At the r²SCAN level, a neutral vacant P site (next to 3 Al and 1 Ga) in monoclinic GaAl2P2As (space group Cm, #8) (36-atom simulation cell, with respect to the elemental phases) shows a formation energy E_f of 4.60 eV.
At the r2SCAN+SOC level, Au2CuSn3 (space group Cmcm) shows a density of electronic states g(E) within roughly 0.4 eV on either side of the Fermi level of 0.354 states/eV per atom.
According to PBEsol, monoclinic Sn2PtS5Se (space group Cm, #8) has a me* of 0.74 mₑ.
According to PBEsol, tetragonal intermetallic Fe4CoPt2Ni (space group P4mm, #99) (remark: without LO-TO splitting) has an ω_max(Γ) of 277 cm^-1.
At the PBEsol level, a (100) film of Co3Ga (about 7 Å thick, with Al for the outermost Ga) shows a net magnetization of 1.00 μ_B/atom.
According to HSE06, Bi at the Ta position in a sheet of tantalum ditelluride (1/12 substitution) has a substitution energy of 1.40 eV.
At the HSE06 level, rhombohedral intermetallic CoCuSn6 (space group R-3, #148) shows a computed energy gap of 0.00 eV.
According to HSE06, the (100) surface of Zn2GaNO2 (space group Cmc21) (9.6 Å film) has a CBM depth below vacuum of 3.39 eV.
According to vdW-DF, a neutral vacant Te site in trigonal SnPtS3Te (space group P3m1, #156) (24 atoms per supercell) (remark: doubtful: it relaxed to a cell whose proportions differ from the given one's by over 8%) has a density of electronic states g(E) within roughly 0.4 eV on either side of the Fermi level of 0.353 states/eV per atom.
At the HSE06 level, a neutral N vacancy (site 3 of 4) in In3AlN4 (space group Pc) (32-atom cell, from the pure elements) (remark: doubtful: it includes the strain energy of another functional's geometry) shows a formation energy E_f of 2.63 eV.
At the HSE06 level, trigonal intermetallic Rh2NiIn3 (space group P-3m1, #164) (remark: doubtful: it includes the strain energy of another functional's geometry) shows a formation energy per atom of -0.48 eV per atom.
At the HSE06+D3(BJ) level, a sheet of 4Hb-TaS2 (space group P63/mmc) (1 layer) shows an E_vac − EF of 5.11 eV. When TaS2 (P-3m1) is measured, the work function is 5.2 eV.
According to r2SCAN+SOC, Sb at the Bi position in cubic PtBiSe (platinum bismuth selenide) (space group P2_13, #198) (1/8 substitution) (remark: doubtful: it includes the strain energy of another functional's geometry) has a substitution energy of -0.37 eV.
According to r2SCAN+rVV10, Fe at the W position (next to 3 Se and 3 Te) in hexagonal TaW3Se6Te2 (space group P-6m2, #187) (1/9 substitution) (remark: doubtful: the cells may be in different spin or electronic states, so their differences needn't come from the stated change) has a substitution energy of 1.79 eV.
At the r2SCAN+rVV10 level, a neutral vacant C site (next to 2 Si and 2 Ti) in orthorhombic TiSi4C5 (space group Imm2, #44) (50-atom simulation cell, with respect to the elemental phases) (remark: doubtful: it includes the strain energy of another functional's geometry) shows a formation energy E_f of 2.20 eV.
According to r²SCAN, tetragonal ZrV2B2 (zirconium vanadium boride) (space group I4/mmm, #139) has a unit-cell edge length a of 3.417 Å and a cell length c of 9.967 Å.
At the PET-OMAD-S (machine-learned potential) level, the (11-20) surface of GaAl4P2As3 (space group R3m) (4.0 Å film) shows a specific surface energy of 0.71 J/m².
According to r2SCAN+D3(BJ), a neutral vacant S site (site 2 of 5) in triclinic TiSn3S5Se3 (space group P1, #1) (24 atoms per supercell) has a mean outward displacement of first-shell atoms from the defect site of 0.103 Å and a maximum displacement of a host atom from its unrelaxed position of 0.487 Å.
At the PBEsol level, Ag2Cr2SiS6 (space group C2/m) (remark: not the ground state) shows a volume of 19.5 Å3/atom.
According to HSE06, the tetragonal intermetallic ScAuAg (1 1 0) surface (space group P4/mmm, #123) (9.9 Å thick film) has an E_vac − EF of 4.10 eV.
At the HSE06 level, Lu at the Nb position in ζ-niobium pentoxide (1/8 substitution) shows a computed largest energy gap near the Fermi level of 1.623 eV, a computed HOMO-LUMO gap of 0.460 eV, a total spin magnetic moment of the cell of 2 Bohr magnetons and a maximum site-projected spin moment of 0.757 Bohr magnetons. Experiment gives Nb2O5 (phase not stated) a band gap of 3.4 eV (n-type).
At the MS2 level, rutile CrO2 (space group P42/mnm) shows a density of electronic states g(E) within roughly 0.2 eV on either side of the Fermi level of 0.147 states/eV per atom, a near-EF spin polarization of 100 % and a maximum site-projected spin moment of 2.080 Bohr magnetons.
At the r2SCAN+rVV10 level, Nb substituting for Ge in orthorhombic CuGeO3 (space group Pmma) (1 in 6) (remark: not the ground state) shows a unit-cell edge length a of 7.891 Å, a unit cell dimension b of 3.006 Å, a cell length c of 4.930 Å, a ⟨dNN⟩ (dopant site, 4-fold coordination) of 1.862 Å and a ΔV/V (per-atom volumes) of 0.392 %.
According to optB86b-vdW, the monoclinic RhAsP (0 0 1) surface (space group P2_1/c, #14) (8.2 Å thick film) has an E_vac − EF of 5.09 eV.